Compound & Symmetry & Case & Functional & Remark & Calculated direct gap E$_g$,dir [eV] & experimental value \\
\hline
YSc$_4$GaN$_6$ (yttrium scandium gallium nitride) & P4mm & +2% [001] uniaxial strain, lateral dimensions fixed & LDA & doubtful: the gap is so narrow that the bands may be crossed or inverted & 0.020 & - \\
ZrPtS$_2$Se$_2$ & - & two-dimensional structure & r²SCAN & - & 1.147 & - \\
diamond-cubic Ge & Fd-3m & - & r²SCAN & - & 0.296 & - \\
PbSrZr$_2$O$_6$ (lead strontium zirconium oxide) & Fm-3m & at the lattice parameters of PbSrTi$_2$O$_6$ & LDA & - & 3.606 & - \\
Ge2SiN4 & Imma & - & PBE0@PBE & - & 4.330 & - \\
CuAu-ordered Ga2PAs & P-4m2 & -2% biaxial strain in the (001) plane & HSE06@PBE & - & 2.035 & GaP0.5As0.5 (alloy, F-43m): smallest direct gap 2.04 eV (polycrystal, 1e+17 carriers per cm³, 300 K, electroreflectance) \\
rock salt SrSe & - & - & PBE & - & 2.823 & smallest direct gap 4.47 eV (NaCl type, single crystal, 2 K, direct gap at X point) \\
macedonite (PbTiO$_3$) & - & - & PBEsol & - & 2.266 & - \\
HfGeSiN$_4$ & Pm & - & PBEsol & - & 2.160 & - \\
WMoTe4 & P-6m2 & - & optB88-vdW & - & 0.784 & - \\
Al$_2$O$_3$ (aluminum oxide) & Cmc2$_1$ & - & rSCAN & - & 4.957 & Al2O3 (R-3c): band gap 9.57 eV (at an unstated temperature, by vacuum ultraviolet spectroscopy) \\
Au$_6$CdZrSe$_6$ (gold cadmium zirconium selenide) & R3 & - & HSEsol & - & 1.310 & - \\
Rb$_2$TeI$_6$ & Fm-3m & - & PBE0@PBE & - & 2.868 & - \\
SnSi$_4$C$_5$ & Imm2 & under biaxial strain of +0.5% in the (001) plane & PBEsol & - & 0.913 & - \\
Ba2ZrSnO6 & Cmmm & on the lattice of Pb2ZrSnO6 & PBEsol & - & 3.774 & unstrained BaZr0.5Sn0.5O3 (alloy, Pm-3m): band gap 4.2 eV (UV-vis diffuse reflectance at room temperature) \\
CdZnS2 & P3m1 & +3% uniaxial strain along [11-20] & GLLB-SC & - & 2.468 & - \\